Simulation summary

Task: estimate the DFT (LDA) result for Cd₅HgTe₆ (P31m) (remark: doubtful: it includes the strain energy of another functional's geometry).
Answer: formation energy from the elements -0.30 eV atom⁻¹

Q: What does HSE06+BSE give for MgC2 (P42/mnm) (-0.5% biaxial strain in the (001) plane)?
A: The lowest direct exciton binding energy is 0.474 eV and the n(589 nm) with excitonic effects is 2.109.

Q: What does WC give for MgTi₂Zr₃ (P4/mmm)?
A: The formation energy from the elements is 0.02 eV atom⁻¹.

Task: estimate the SevenNet-l3i5 (machine-learned potential) result for NiV (P2₁/m) (+1.6% uniaxial strain parallel to [010]) (remark: without LO-TO splitting).
Answer: top zone-centre optical mode 269 1/cm

Task: estimate the PET-OMat-S (machine-learned potential) result for AsPTa (P4/nmm).
Answer: lowest zone-center optical phonon frequency (negative if imaginary) 87.75 1/cm

Task: estimate the DFT (PBEsol) result for AsF₆InV (P3) (constrained to the VInSbF₆ lattice).
Answer: maximum site-projected spin moment 2.237 μB

Q: What does SCAN give for Be₂SSe (P4̄m2)?
A: The volume is 15.7 A^3/atom.

Q: What does HISS give for AgIn₂Sn (Cm)?
A: The calculated band gap is 0.00 eV.

Q: What does DFT (r2SCAN) give for ThCdNAs (R-3m) (remark: without LO-TO splitting)?
A: The top zone-centre optical mode is 537 1/cm.

Q: What does DFT (LDA) give for HfScZn₂ (Fm3̄m)?
A: The electronic density of states near the Fermi level (within about 0.2 eV) is 0.923 states/eV per atom and the average Fermi velocity is 2.493 10⁵ m/s.

Q: What does hybrid DFT (HSE06) give for Rb₄SSe (P4/mmm) (constrained to the K₄SSe lattice)?
A: The calculated band gap is 3.11 eV.

Q: What does DFT (r2SCAN) give for FeIrPtTi (Pmmm) (remark: doubtful)?
A: The lowest zone-center optical phonon frequency (negative if imaginary) is 99.28 1/cm.

Q: What does DFT (LDA) give for CGa₂Ti₆ (P4/mmm) (+2% uniaxial strain parallel to [001])?
A: The calculated band gap is 0.00 eV.

Task: estimate the DFT (LDA) result for CaRhZn (Imma).
Answer: formation energy from the elements -0.52 eV atom⁻¹

Q: What does DFT (r2SCAN) give for AgAlHfNi (P6₃mc)?
A: The room-temperature resistivity is 41.4 μΩ cm.

Q: What does hybrid DFT (HSE06) give for LuO₃Y (Pnma) ((001) in-plane biaxial strain of +4.5%)?
A: The calculated direct band gap is 5.672 eV.

Task: estimate the DFT (PBEsol) result for B₂CaO₆Si (R3̄) ((112̄0) in-plane biaxial strain of -1%).
Answer: total (electronic + ionic) dielectric constant 8.8

Task: estimate the DFT (r2SCAN) result for MgS₄TeZn₄ (P1).
Answer: volumetric mass density 4.127 g/cm³, average nearest-neighbor distance 2.379 angstrom, lattice constant a 5.593 angstrom, unit-cell edge length b 6.805 angstrom, length of lattice vector c 6.850 angstrom and avg. distance from Zn to its 4 NNs 2.402 angstrom

Q: What does hybrid DFT (HSE06) give for BaGa3Si (I4mm)?
A: The electronic density of states near the Fermi level (within about 0.2 eV) is 0.161 states/eV per atom.

Task: estimate the DFT (r2SCAN) result for O₈Sc₄Ti (C2/m) ((010) in-plane biaxial strain of -1.5%).
Answer: maximum first-shell bond length around oxygen 2.370 angstrom and lattice strain Δd/d_0 of the (010) planes 0.770 %

Task: estimate the DFT (r2SCAN) result for CdCl₄Hg₃Tl₄ (I4̄2m).
Answer: electronic density of states near the Fermi level (within about 0.4 eV) 0.083 states/eV per atom, highest Γ-point phonon frequency of the simulation cell 109.3 1/cm and alloy formation enthalpy from the P4/nmm parent compounds HgTlCl and CdTlCl 1.002 meV/atom

Task: estimate the rVV10 result for Ge₂MnSeTe₂ (P3m1) (remark: not the ground state).
Answer: formation energy from the elements -0.11 eV atom⁻¹

Q: What does DFT (PBEsol) give for VNbC2 (R-3m)?
A: The electronic density of states near the Fermi level (within about 0.2 eV) is 0.432 states/eV per atom, the average Fermi velocity is 4.862 10⁵ m/s, the direction-averaged ω_p is 5.425 eV, the unscreened plasma energy in the basal plane is 5.601 eV, the intraband plasma energy for polarisation parallel to the c axis is 5.056 eV and the orientation-averaged ρλ product is 9.053 10⁻¹⁶ Ω m².

Q: What does DFT (PBEsol) give for NTi₄ (Pm3̄m) (constrained to the Zr₄N lattice)?
A: The electronic density of states near the Fermi level (within about 0.2 eV) is 1.389 states/eV per atom and the maximum site-projected spin moment is 0.000 μB.

Task: estimate the optB88-vdW result for H₂S₃SeY₂ (Pm) (-1.5% uniaxial strain parallel to [010]).
Answer: volume 21.6 A^3/atom

Q: What does MEAM (force field) give for Fe₃Mn (P6₃/mmc) (remark: without LO-TO splitting)?
A: The top zone-centre optical mode is 249 1/cm.

Task: estimate the PET-OMAD-S (machine-learned potential) result for Al₂AsSb (Pmm2).
Answer: B_0 57 GPa

Task: estimate the DFT (r2SCAN) result for Au₃Cl₃Cs₃K₂Rb (Cm).
Answer: formation energy from the elements -1.24 eV atom⁻¹

Task: estimate the HSE06+D3(BJ) result for Mo₂S₈TaW (P3m1).
Answer: volume 17.0 A^3/atom

Q: What does PET-OMAD-S (machine-learned potential) give for GaMg₄Pt₂Si (P6̄m2)?
A: The volume is 17.1 A^3/atom.

Task: estimate the DFT (r2SCAN) result for SSeTe₄Zn₆ (P3m1).
Answer: average electron effective mass 0.16 m_0

Task: estimate the DFT (r2SCAN) result for orthorhombic tin monosulfide (Pnma) ((100) in-plane biaxial strain of +1%).
Answer: lattice constant a 11.30 angstrom, unit-cell edge length b 3.998 angstrom, length of lattice vector c 4.592 angstrom, volumetric mass density 4.826 g/cm³, average nearest-neighbor distance 2.634 angstrom and distance from sulfur to the closest atom in its first coordination shell 2.634 angstrom
When SnS (Pnma) is measured, a = 11.19, b = 3.98, c = 4.33 Å (295 K, synchrotron powder XRD, on the paper's own axes). When unstrained SnS (herzenbergite, Pnma) is measured, the density is 5.22 g/cm³.